Simulation summary

We ran r2SCAN-L on Cr2MnGeS6 (space group R3) (R3 order with 38% unlike pairs) and found that its net magnetic moment μ is 1.0 μ_B/atom.
We ran SCAN+rVV10 on YMn2B2 (space group I4/mmm) and found that its net magnetic moment μ is 0.8 μ_B/atom.
We ran v2-sregTM on NiCoFe (space group P3m1) (on the lattice of RuCoNi) and found that its net magnetic moment μ is 1.7 μ_B/atom. As measured, unstrained Fe0.333Co0.333Ni0.333 (alloy, Fm-3m) has a saturation moment per atom of 1.702 μB (5 K, SQUID magnetometry).
We ran HSE06 hybrid DFT on L12 GaFe3 (space group Pm-3m) and found that its net magnetic moment μ is 2.0 μ_B/atom.
When SnFe3 (space group P6_3/mmc) (+1% biaxial strain in the (10-10) plane) is calculated with BLYP, the net magnetic moment μ is 1.6 μ_B/atom. As measured, unstrained SnFe3 (P63/mmc) has a saturation moment per atom of 1.7 μB (single crystal, 2 K, SQUID magnetometry).
We ran SCAN+rVV10 on Cu5Co3 (space group P4/mmm) and found that its net magnetic moment μ is 0.7 μ_B/atom.
We ran PBEsol+SOC on CoPd7Si2 (space group I4/mmm) and found that its net magnetic moment μ is 0.3 μ_B/atom.
We ran r2SCAN-L on Ni5In (space group Cmmm) (spins ferromagnetic) and found that its net magnetic moment μ is 0.3 μ_B/atom.
When MnAuCsTe2 (space group Cmme) (spins up-up-down) is calculated with HSE06 hybrid DFT, the net magnetic moment μ is 0.3 μ_B/atom.
We ran DFT (PBEsol) on AlRh3Gd2 (space group R-3m) (at 2.5 GPa) and found that its net magnetic moment μ is 2.3 μ_B/atom.
When ErSeBr (space group Pmmn) is calculated with TASK (remark: not the ground state), the net magnetic moment μ is 1.0 μ_B/atom.
We ran DFT (PBEsol) on InAgEr (space group P-62m) and found that its net magnetic moment μ is 0.9 μ_B/atom.